Task: estimate the r2SCAN meta-GGA result for IrNi6W (space group No. 69).
Answer: cell volume per atom 11.6 Å3/atom

Task: estimate the r2SCAN+rVV10 result for NH4At2 (space group No. 137).
Answer: cell volume per atom 21.6 Å3/atom

Q: What does r2SCAN meta-GGA give for FeMoAs2 (space group No. 26)?
A: The cell volume per atom is 15.4 Å3/atom.

Task: estimate the r2SCAN+rVV10 result for Pb3O5C (space group No. 62).
Answer: cell volume per atom 15.9 Å3/atom
When it is measured, the volume is 16.12 Å³/atom (diffraction).